{"compound": "defect chalcopyrite CdIn2Te4", "space_group": "I-4", "method": "r2SCAN", "calculated band gap [eV]": 1.22, "experiment": "band gap = 1.2 eV (295 K, photocurrent spectroscopy)"}
{"compound": "Sn2SeS", "system": "2D form", "method": "LDA", "electron affinity [eV]": 3.54}
{"compound": "tetragonal scandium indium nitride (Sc2InN3)", "space_group": "I4/mmm", "system": "(001)-plane biaxial strain: -1.5%", "method": "WC", "energy relative to the unstrained cell [meV/atom]": 6.892, "mean in-plane stress, positive in tension [GPa]": -6.559}
{"compound": "zinc-blende AlP", "space_group": "F-43m", "method": "GFN1-xTB (tight binding)", "remark": "without LO-TO splitting", "highest zone-center phonon [cm-1]": 370, "experiment": "zone-centre TO phonon = 54.6 meV, or 440 cm⁻¹ (300 K)"}
{"compound": "NbV3Ni2B", "space_group": "Fd-3m", "method": "PBE", "lattice constant a [Å]": 11.28}
{"compound": "trigonal Hg2STe", "space_group": "P3m1", "system": "(0001)-plane biaxial strain: +1%", "method": "PBEsol", "volume [Å³/atom]": 30.3}
{"compound": "In2TeS", "space_group": "Ima2", "system": "-1% uniaxial strain along [100]", "method": "r2SCAN", "lattice constant a [Å]": 6.783, "lattice constant b [Å]": 8.403, "lattice constant c [Å]": 8.341, "density [g/cm³]": 5.439, "mean distance to the nearest neighbour [Å]": 2.800, "shortest distance from S to its first shell of neighbours [Å]": 2.493}
{"compound": "cubic intermetallic Mg2Sn", "space_group": "Fm-3m", "system": "using the Mg2Pb cell parameters", "method": "PBE", "remark": "without LO-TO splitting", "highest zone-center phonon [cm-1]": 194, "experiment": "unstrained Mg2Sn (antifluorite, Fm-3m): highest zone-centre phonon = 221 cm⁻¹ (ceramic, 300 K, Raman spectroscopy)"}